Calculated properties

PBEsol+DMFT predicts that Co3Nb2O8 [P-1] has a computed band gap of 2.64 eV.

SevenNet-l3i5 (machine-learned potential) gives zincblende Si0.5Ge0.5 [F-43m] (+2.25% strain along the [110] axis, no transverse cell relaxation) (remark: without LO-TO splitting) a highest zone-center phonon of 332 cm-1. Experiment gives Si0.5Ge0.5 (diamond-type random alloy, Fd-3m) a highest zone-centre phonon of 490 cm⁻¹ (film, 300 K, Raman scattering).

r2SCAN gives Fe6Pt4NiPd [I4/mmm] a computed band gap of 0.00 eV.

PBEsol gives TiPt [P21/m] a lattice constant a of 2.750 Å, a lattice constant b of 4.555 Å, a lattice constant c of 4.842 Å, a density of 13.33 g/cm³, a mean distance to the nearest neighbour of 2.677 Å and a β of the conventional cell of 93.28 °.